## Cs3W5S10F3 (space group C2)
r²SCAN+rVV10 results
D_calc: 6.32 g/cm^3
E_hull (compound itself excluded from the hull): 36 meV/atom
atomisation energy per atom: 5.15 eV/atom

## As2SeS2 (space group Cm)
DFT (r2SCAN) results
D_calc: 3.28 g/cm^3
E_hull (compound itself excluded from the hull): 24 meV/atom
atomisation energy per atom: 2.97 eV/atom

## KNO3 (space group P4bm)
DFT-PBE results
average volume per atom: 15.3 Å³/atom
measured: KNO3 (R3m): volume 15.04 Å³/atom (123 K, diffraction)

## FeF3 (space group R-3)
hybrid DFT (HSE06) results
calculated band-gap energy: 5.24 eV